Computed values

Within a Pourbaix diagram (r2SCAN, with tabulated energies of ions and oxides), Co3AlSi5 in C2/c, #15 (pH: 7) is found to have a driving force to decompose in water at pH 7 and 1.23 V of 6.47 eV per atom, a share of its atoms other than O and H that dissolve or leave as gas at pH 7 and 1.23 V of 44 % and a volume of the solids with oxygen that it turns into at pH 7 and 1.23 V, over its own of 1.5.

Heusler Ni2NbGa in Fm-3m (pH: 7) was studied in a Pourbaix diagram (r2SCAN, with tabulated energies of ions and oxides), where its driving force to decompose in water at pH 7 and 1.23 V equals 4.47 eV per atom, its share of its atoms other than O and H that dissolve or leave as gas at pH 7 and 1.23 V equals 25 % and its volume of the solids with oxygen that it turns into at pH 7 and 1.23 V, over its own equals 1.6.

Within a Pourbaix diagram (r2SCAN, with tabulated energies of ions and oxides), YWC2 in Pnma (pH: 7) is found to have a driving force to decompose in water at pH 7 and 1.23 V of 6.37 eV per atom, a share of its atoms other than O and H that dissolve or leave as gas at pH 7 and 1.23 V of 62 % and a volume of the solids with oxygen that it turns into at pH 7 and 1.23 V, over its own of 1.4.

Within a Pourbaix diagram (r2SCAN, with tabulated energies of ions and oxides), Sc4CoRu in I422, #97 (pH: 7) is found to have a driving force to decompose in water at pH 7 and 1.23 V of 6.91 eV per atom, a share of its atoms other than O and H that dissolve or leave as gas at pH 7 and 1.23 V of 0.00 % and a volume of the solids with oxygen that it turns into at pH 7 and 1.23 V, over its own of 1.6.

FePt2 in I4/mmm (pH: 7) was studied in a Pourbaix diagram (r2SCAN, with tabulated energies of ions and oxides), where its driving force to decompose in water at pH 7 and 1.23 V equals 1.59 eV per atom, its share of its atoms other than O and H that dissolve or leave as gas at pH 7 and 1.23 V equals 0.00 % and its volume of the solids with oxygen that it turns into at pH 7 and 1.23 V, over its own equals 2.1.

Within a Pourbaix diagram (r2SCAN, with tabulated energies of ions and oxides), ScNi4P3 in P4/mmm, #123 (pH: 7) is found to have a driving force to decompose in water at pH 7 and 1.23 V of 4.90 eV per atom, a share of its atoms other than O and H that dissolve or leave as gas at pH 7 and 1.23 V of 75 % and a volume of the solids with oxygen that it turns into at pH 7 and 1.23 V, over its own of 1.2.

HfTa3C4 in Cmmm, #65 (pH: 7) was studied in a Pourbaix diagram (r2SCAN, with tabulated energies of ions and oxides), where its driving force to decompose in water at pH 7 and 1.23 V equals 6.52 eV per atom, its share of its atoms other than O and H that dissolve or leave as gas at pH 7 and 1.23 V equals 50 % and its volume of the solids with oxygen that it turns into at pH 7 and 1.23 V, over its own equals 1.8.

L10 CrPt (pH: 7) was studied in a Pourbaix diagram (r2SCAN, with tabulated energies of ions and oxides), where its driving force to decompose in water at pH 7 and 1.23 V equals 3.14 eV per atom, its share of its atoms other than O and H that dissolve or leave as gas at pH 7 and 1.23 V equals 50 % and its volume of the solids with oxygen that it turns into at pH 7 and 1.23 V, over its own equals 1.1.

Mn2Ga5 in P4/mbm, #127 (pH: 7) was studied in a Pourbaix diagram (r2SCAN, with tabulated energies of ions and oxides), where its driving force to decompose in water at pH 7 and 1.23 V equals 4.93 eV per atom, its share of its atoms other than O and H that dissolve or leave as gas at pH 7 and 1.23 V equals 0.00 % and its volume of the solids with oxygen that it turns into at pH 7 and 1.23 V, over its own equals 1.8.

SrLaBi in I4/mmm, #139 (pH: 7) was studied in a Pourbaix diagram (r2SCAN, with tabulated energies of ions and oxides), where its driving force to decompose in water at pH 7 and 1.23 V equals 5.85 eV per atom, its share of its atoms other than O and H that dissolve or leave as gas at pH 7 and 1.23 V equals 67 % and its volume of the solids with oxygen that it turns into at pH 7 and 1.23 V, over its own equals 0.4.

Within a Pourbaix diagram (r2SCAN+rVV10, with tabulated energies of ions and oxides), Ag2CuSbSe4 in I-4, #82 (pH: 7) is found to have a driving force to decompose in water at pH 7 and 1.23 V of 2.41 eV per atom, a share of its atoms other than O and H that dissolve or leave as gas at pH 7 and 1.23 V of 88 % and a volume of the solids with oxygen that it turns into at pH 7 and 1.23 V, over its own of 0.1.